DFT results

Formula, Symmetry, Case, expt., Functional, Result
Rh3Ga2Al, P4/mmm, -, -, DFT (PBEsol), ΔEf -0.84 eV per atom
alpha-PbO2-type tin(IV) oxide, -, biaxially strained by +1.6% in the (001) plane, unstrained SnO2 (P42/mnm): volume 11.92 Å³/atom (diffraction), CHGNet 0.3.0 (machine-learned potential), cell volume per atom 12.6 Å³ per atom
Cd2Sn3O8, C2/m, under 3 GPa, -, HSE06 hybrid DFT, cell volume per atom 13.3 Å³ per atom
Al2NP, Pmc21, at 12 GPa, -, DD-RSH-CAM, computed Eg (direct) 1.649 eV